DFT results

## monoclinic Ra₂LaTaO₆ (space group No. 12)
r²SCAN, harmonic results
lowest optical phonon at Γ (negative if imaginary) by r2SCAN: 33 cm⁻¹
highest phonon at Γ without the LO shift by r2SCAN: 787 cm⁻¹
lowest phonon among the waves that double the cell (negative if imaginary) by r2SCAN: 43 cm⁻¹
most imaginary phonon (negative, or 0 if there is none) by r2SCAN: 0 cm⁻¹
top of the phonon spectrum by r2SCAN: 787 cm⁻¹
mean phonon frequency by r2SCAN: 250 cm⁻¹

## tetragonal Ra₂AcTaO₆ (space group No. 87)
r²SCAN, harmonic results
lowest optical phonon at Γ (negative if imaginary) by r2SCAN: -20 cm⁻¹
highest phonon at Γ without the LO shift by r2SCAN: 775 cm⁻¹
lowest phonon among the waves that double the cell (negative if imaginary) by r2SCAN: 35 cm⁻¹
most imaginary phonon (negative, or 0 if there is none) by r2SCAN: -20 cm⁻¹
top of the phonon spectrum by r2SCAN: 775 cm⁻¹

## tetragonal RbTaO₂F₂ (space group No. 123)
r²SCAN+rVV10, harmonic results
lowest optical phonon at Γ (negative if imaginary) by r2SCAN: -63 cm⁻¹
highest phonon at Γ without the LO shift by r2SCAN: 593 cm⁻¹
lowest phonon among the waves that double the cell (negative if imaginary) by r2SCAN: -95 cm⁻¹
most imaginary phonon (negative, or 0 if there is none) by r2SCAN: -95 cm⁻¹
top of the phonon spectrum by r2SCAN: 1011 cm⁻¹

## PbF2 (space group P-62m)
r²SCAN+rVV10, harmonic results
lowest optical phonon at Γ (negative if imaginary) by r2SCAN: -42 cm⁻¹
highest phonon at Γ without the LO shift by r2SCAN: 374 cm⁻¹
lowest phonon among the waves that double the cell (negative if imaginary) by r2SCAN: -111 cm⁻¹
most imaginary phonon (negative, or 0 if there is none) by r2SCAN: -111 cm⁻¹
top of the phonon spectrum by r2SCAN: 375 cm⁻¹
experimental value: PbF2 (Fm-3m): highest zone-centre phonon = 257 cm⁻¹ (300 K, Raman scattering)

## B1 MgS
r²SCAN+rVV10, harmonic results
lowest optical phonon at Γ (negative if imaginary) by r2SCAN: 244 cm⁻¹
highest phonon at Γ without the LO shift by r2SCAN: 244 cm⁻¹
lowest phonon among the waves that double the cell (negative if imaginary) by r2SCAN: 136 cm⁻¹
most imaginary phonon (negative, or 0 if there is none) by r2SCAN: 0 cm⁻¹
top of the phonon spectrum by r2SCAN: 411 cm⁻¹
mean phonon frequency by r2SCAN: 231 cm⁻¹
experimental value: highest zone-centre phonon = 240 cm⁻¹ (infrared spectroscopy)

## PaTcP (space group P63/mmc)
r²SCAN+rVV10, harmonic results
lowest optical phonon at Γ (negative if imaginary) by r2SCAN: 79 cm⁻¹
highest phonon at Γ without the LO shift by r2SCAN: 362 cm⁻¹
lowest phonon among the waves that double the cell (negative if imaginary) by r2SCAN: -108 cm⁻¹
most imaginary phonon (negative, or 0 if there is none) by r2SCAN: -108 cm⁻¹
top of the phonon spectrum by r2SCAN: 379 cm⁻¹

## YPdAs (space group P-62m)
r²SCAN, harmonic results
lowest optical phonon at Γ (negative if imaginary) by r2SCAN: 63 cm⁻¹
highest phonon at Γ without the LO shift by r2SCAN: 218 cm⁻¹
lowest phonon among the waves that double the cell (negative if imaginary) by r2SCAN: 47 cm⁻¹
most imaginary phonon (negative, or 0 if there is none) by r2SCAN: 0 cm⁻¹
top of the phonon spectrum by r2SCAN: 222 cm⁻¹
mean phonon frequency by r2SCAN: 134 cm⁻¹

## trigonal Ge₂As₂Te₅ (space group No. 164)
r²SCAN+D4, harmonic results
lowest optical phonon at Γ (negative if imaginary) by r2SCAN: -83 cm⁻¹
highest phonon at Γ without the LO shift by r2SCAN: 194 cm⁻¹
lowest phonon among the waves that double the cell (negative if imaginary) by r2SCAN: -57 cm⁻¹
most imaginary phonon (negative, or 0 if there is none) by r2SCAN: -83 cm⁻¹
top of the phonon spectrum by r2SCAN: 194 cm⁻¹

## ClF5 (space group Pnma)
r²SCAN+rVV10, harmonic results
lowest optical phonon at Γ (negative if imaginary) by r2SCAN: -21 cm⁻¹
highest phonon at Γ without the LO shift by r2SCAN: 751 cm⁻¹
lowest phonon among the waves that double the cell (negative if imaginary) by r2SCAN: -21 cm⁻¹
most imaginary phonon (negative, or 0 if there is none) by r2SCAN: -21 cm⁻¹
top of the phonon spectrum by r2SCAN: 809 cm⁻¹

## trigonal Cs₂Sr₂W₂O₉ (space group No. 164)
r²SCAN, harmonic results
lowest optical phonon at Γ (negative if imaginary) by r2SCAN: -114 cm⁻¹
highest phonon at Γ without the LO shift by r2SCAN: 866 cm⁻¹
lowest phonon among the waves that double the cell (negative if imaginary) by r2SCAN: -107 cm⁻¹
most imaginary phonon (negative, or 0 if there is none) by r2SCAN: -114 cm⁻¹
top of the phonon spectrum by r2SCAN: 882 cm⁻¹

## hexagonal YZrO₂N (space group No. 185)
r²SCAN, harmonic results
lowest optical phonon at Γ (negative if imaginary) by r2SCAN: 92 cm⁻¹
highest phonon at Γ without the LO shift by r2SCAN: 715 cm⁻¹
lowest phonon among the waves that double the cell (negative if imaginary) by r2SCAN: 56 cm⁻¹
most imaginary phonon (negative, or 0 if there is none) by r2SCAN: 0 cm⁻¹
top of the phonon spectrum by r2SCAN: 736 cm⁻¹
mean phonon frequency by r2SCAN: 348 cm⁻¹

## Li2P2S6 (space group C2/m), element: Li
r²SCAN, harmonic results
lowest optical phonon at Γ (negative if imaginary) by r2SCAN: 30 cm⁻¹
highest phonon at Γ without the LO shift by r2SCAN: 643 cm⁻¹
lowest phonon among the waves that double the cell (negative if imaginary) by r2SCAN: -15 cm⁻¹
top of the phonon spectrum by r2SCAN: 671 cm⁻¹

## monoclinic NaTm₂AgTe₄ (space group No. 12), element: Ag
r²SCAN, harmonic results
lowest optical phonon at Γ (negative if imaginary) by r2SCAN: 20 cm⁻¹
highest phonon at Γ without the LO shift by r2SCAN: 161 cm⁻¹
lowest phonon among the waves that double the cell (negative if imaginary) by r2SCAN: 9 cm⁻¹
most imaginary phonon (negative, or 0 if there is none) by r2SCAN: 0 cm⁻¹
top of the phonon spectrum by r2SCAN: 174 cm⁻¹
mean phonon frequency by r2SCAN: 91 cm⁻¹

## Heusler Co₂TiGa
r²SCAN, harmonic results
lowest optical phonon at Γ (negative if imaginary) by r2SCAN: 227 cm⁻¹
highest phonon at Γ without the LO shift by r2SCAN: 290 cm⁻¹
lowest phonon among the waves that double the cell (negative if imaginary) by r2SCAN: 140 cm⁻¹
most imaginary phonon (negative, or 0 if there is none) by r2SCAN: 0 cm⁻¹
top of the phonon spectrum by r2SCAN: 328 cm⁻¹
mean phonon frequency by r2SCAN: 218 cm⁻¹

## orthorhombic Re₆BeB₂ (space group No. 60)
r²SCAN, harmonic results
lowest optical phonon at Γ (negative if imaginary) by r2SCAN: 59 cm⁻¹
highest phonon at Γ without the LO shift by r2SCAN: 669 cm⁻¹
lowest phonon among the waves that double the cell (negative if imaginary) by r2SCAN: 32 cm⁻¹
most imaginary phonon (negative, or 0 if there is none) by r2SCAN: 0 cm⁻¹
top of the phonon spectrum by r2SCAN: 671 cm⁻¹
mean phonon frequency by r2SCAN: 273 cm⁻¹

## tetragonal Sr₂CuO₄ (space group No. 139)
r²SCAN+rVV10, harmonic results
lowest optical phonon at Γ (negative if imaginary) by r2SCAN: 129 cm⁻¹
highest phonon at Γ without the LO shift by r2SCAN: 572 cm⁻¹
lowest phonon among the waves that double the cell (negative if imaginary) by r2SCAN: 67 cm⁻¹
most imaginary phonon (negative, or 0 if there is none) by r2SCAN: 0 cm⁻¹
top of the phonon spectrum by r2SCAN: 585 cm⁻¹
mean phonon frequency by r2SCAN: 289 cm⁻¹